Simulation summary

| compound | space group | system | method | remark | result | expt. |
|---|---|---|---|---|---|---|
| CrBrClF | P-1, #2 | - | r2SCAN+rVV10 | - | energy of formation -1.87 eV/atom | - |
| CaNi2Si2 | I4/mmm | - | DFT-r2SCAN | - | energy of formation -0.51 eV/atom | - |
| TlScSe2 | R-3m, #166 | - | HSE06+D3 | - | calculated band gap 0.90 eV | - |
| Lu3SbSe6 | C2/c, #15 | (010) face | r2SCAN+rVV10 | - | surface energy 0.29 J/m2 | - |
| Hg4OF6 | P-43m, #215 | - | DFT-r2SCAN | - | density 8.80 g/cm³; cohesive energy 2.16 eV/atom; states at Fermi level 0.013 per eV per atom | - |
| Si(001) + 1 B + 2 Ga (structure 187787) | - | - | PBEsol | - | energy from the start -2.89 eV | - |
| PrCoGa3 | I4mm, #107 | - | DFT (LDA) | - | density 7.80 g/cm³; states at Fermi level 0.78 per eV per atom | - |
| Cs2Rb6Sb2O9 | C2/m, #12 | O self-interstitial | DFT-r2SCAN | - | binding energy of one added O atom 0.99 eV; volume that one added O atom takes up 17.0 Å³; change of the cell's net moment with one O atom added 0.00 μB | - |
| 2H-CuAlO2 | P63/mmc | - | DFT-HSE06 | - | energy of formation -2.19 eV/atom | - |
| NbPtSi | Pnma, #62 | - | DFT-r2SCAN | - | density 11.52 g/cm³; energy above competing phases -108 meV/atom; cohesive energy 6.46 eV/atom; states at Fermi level 0.49 per eV per atom | - |
| NaN3 | C2/m, #12 | - | r2SCAN+rVV10 | - | density 2.00 g/cm³; energy above competing phases -17 meV/atom; cohesive energy 4.05 eV/atom | NaN3 (F5_1, trigonal, R-3m): density = 1.846 g/cm³ |
| ThP2 | P21/m, #11 | (201) face | r2SCAN+rVV10 | - | surface energy 1.13 J/m2 | - |
| LaPtIn | P-62m, #189 | - | DFT-r2SCAN | - | energy of formation -1.11 eV/atom | - |
| Ca2Sb2O7 | Fd-3m | - | DFT-r2SCAN | - | calculated band gap 0.56 eV | Ca2Sb2O7 (Imma): optical gap = 4.5 eV (from a Tauc plot, at an unstated temperature, by diffuse reflectance, on a powder) |
| ErScCl6 | R-3, #148 | - | DFT-HSE06 | 4f levels left out | calculated band gap 5.11 eV | - |
| CsBaAu4 | P6/mmm, #191 | (10-13) face | DFT-r2SCAN | - | surface energy 0.44 J/m2 | - |